{"compound": "SnS2", "space_group": "Fd-3m", "system": "-1% uniaxial strain along [110]", "method": "DFT (PBEsol)", "remark": "without LO-TO splitting", "highest zone-center phonon [cm-1]": 318, "experiment": "unstrained SnS2 (P-3m1): highest zone-centre phonon 339 cm⁻¹ (single crystal, room-temperature far-infrared reflectivity)"}
{"compound": "θ-TaN", "space_group": "P-6m2", "method": "PET-OMat-S (machine-learned potential)", "volume [Å³/atom]": 11.0, "experiment": "volume 10.78 Å³/atom (diffraction)"}
{"compound": "PtAgCuAl", "space_group": "No. 216", "method": "DFT (PBEsol)", "volume [Å³/atom]": 14.5}
{"compound": "ScTaPt₂", "space_group": "No. 38", "method": "DFT (PBEsol)", "density of states within about 0.2 eV of the Fermi level [states/eV per atom]": 0.650, "mean Fermi velocity [10⁵ m/s]": 3.236}
{"compound": "GeS", "system": "nanosheet, lattice fixed to that of GeSe", "method": "hybrid DFT (HSE06)", "ionization potential [eV]": 5.72}
{"compound": "La2Ti3AuSi4", "space_group": "P-4m2", "method": "DFT (r2SCAN)", "theoretical band gap [eV]": 0.00}
{"compound": "Cd₂HgS₃", "space_group": "No. 156", "system": "biaxially strained by +2% in the (0001) plane, cell otherwise fixed", "method": "DFT (PBEsol)", "electron effective mass [m_e]": 0.04}
{"compound": "GaB₃N₃P", "space_group": "No. 25", "method": "GFN1-xTB (tight binding)", "electron effective mass [m_e]": 0.73}